Formula	Space group	Method	Average volume per atom [Å³ per atom]	expt.
MnCu₅Al₂	P4/mmm	r2SCAN meta-GGA	12.5	-
Sc₄Al₃Si	Pmm2	r2SCAN meta-GGA	20.4	-
K₂AmCl₆	P2₁/c	r²SCAN+rVV10	29.4	-
C₇NBrF₄	Pna2₁	r²SCAN+rVV10	13.5	volume 14.34 Å³/atom (180 K, diffraction)
Ni₂Cu₃Zn₃	P-62m	r2SCAN meta-GGA	12.1	-
Gd2MnSbO7	Imma	r²SCAN+U	12.5	-
BaPd₂Si₂	Cmcm	r2SCAN meta-GGA	22.6	-
Sr4MgTi3O12	Im-3m	r2SCAN meta-GGA	12.2	-
CaCoSnO₄	Imma	r²SCAN+U	13.2	-
Pd₅AgBi	P4/mmm	r2SCAN meta-GGA	17.6	-
Nb₆CP₂	P2₁/c	r2SCAN meta-GGA	15.4	-
ordered La₂SbTe₀.₅S₀.₅	Imma	r²SCAN+rVV10	32.1	-
Pr₅Si₂O₈(SeO₃)₃F	P-1	r2SCAN meta-GGA	14.1	-
Rb₂ZrAt₆	Fm-3m	r²SCAN+rVV10	45.5	-
NiPd₇Pt₄	P-3m1	r2SCAN meta-GGA	14.8	-
YPb₃	Pm-3m	r2SCAN meta-GGA	28.7	volume 28.05 Å³/atom (diffraction)
SiTe	Cmc2₁	r²SCAN+rVV10	28.7	-
C₄H₈MgN₂O₈S	P-1	r²SCAN+rVV10	10.1	-
Ti2RhAuAl2	P-6m2	r2SCAN meta-GGA	15.6	-
Ba₈CaAu₄	C2/m	r2SCAN meta-GGA	49.1	-
PuSnCl5	P21/m	r²SCAN+rVV10	27.3	-
Gd₂Re₂C₃	C2/m	r2SCAN meta-GGA	14.6	-
Zn₂MnI₆	C2/m	r²SCAN+U+rVV10	35.6	-
TmCuAl	P-62m	r2SCAN meta-GGA	18.2	-